DFT results

In experiments on unstrained CdS (F-43m), the volume is 24.81 Å³/atom (diffraction). At the PET-OMAD-S (machine-learned potential) level, cubic CdS [F-43m, no. 216] (ε_[110] = +1%, uniaxial) shows a volume per atom of 24.8 Å³ per atom.